Simulation summary

* CsCl-type RhGa(211) surface: r2SCAN vacuum work function 4.7 eV
* O2 Ti5(100) surface (C2/c, #15): r2SCAN vacuum work function 3.1 eV
* perovskite SrIrO3(011) surface: r2SCAN vacuum work function 3.9 eV; vs measured: SrIrO3 (orthorhombic perovskite, Pnma): work function 5.3 eV (film, XPS secondary electron cut-off)
* BiZr2O2 (I4/mmm), (001) surface: r2SCAN vacuum work function 5.1 eV
* N1 Os2 Zr4(100) surface (Fd-3m, #227): r2SCAN vacuum work function 3.3 eV
* C2 Hf2 Zr1(0001) surface (R-3m, #166): r2SCAN vacuum work function 4.7 eV
* La4 O2 Si1(11-20) surface (R-3m, #166): r²SCAN+rVV10 vacuum work function 2.6 eV
* As2 Pd4 Y1(201) surface (P42/mnm, #136): r2SCAN vacuum work function 4.4 eV
* Nb2 Si2 W1(211) surface (P4/mbm, #127): r2SCAN vacuum work function 4.4 eV
* Hf4 N1 O1(11-1) surface (P21/c, #14): r2SCAN vacuum work function 3.5 eV
* Ni1 Si2 Y1(131) surface (Cmcm, #63), without spin polarization: r2SCAN vacuum work function 4.0 eV
* Ti5Ga3O (P63/mcm), (11-22) surface: r2SCAN vacuum work function 3.8 eV
* Ge1 Pd5 Sb1(113) surface (P4/mmm, #123): r2SCAN vacuum work function 4.7 eV
* Au1 Ca1 In2(170) surface (Cmcm, #63): r²SCAN+rVV10 vacuum work function 3.5 eV
* Cu1 Li3 Ni4(001) surface (Pmna, #53): r2SCAN vacuum work function 2.4 eV
* Hf4 Mo1 N4(100) surface (I4/m, #87): r2SCAN vacuum work function 2.7 eV
* Cd2 Na13(032) surface (P-1, #2): r²SCAN+rVV10 vacuum work function 2.8 eV
* Co4 Ru3(107) surface (I4/mmm, #139): r2SCAN vacuum work function 5.0 eV
* Ho2 Ir2 Si1(11-1) surface (C2/c, #15): r2SCAN vacuum work function 3.4 eV
* Ti2VMo2 (R-3m), (01-15) surface: r2SCAN vacuum work function 4.5 eV
* Sc2RhGa (P4/mmm), (110) surface: r2SCAN vacuum work function 3.9 eV
* Bi3 La2 Sn3(112) surface (Pmmm, #47): r²SCAN+rVV10 vacuum work function 3.8 eV
* Mn2 Pr1 Si2(103) surface (I4/mmm, #139): r2SCAN vacuum work function 3.7 eV
* HfVB4 (P6/mmm), (10-12) surface: r2SCAN vacuum work function 4.4 eV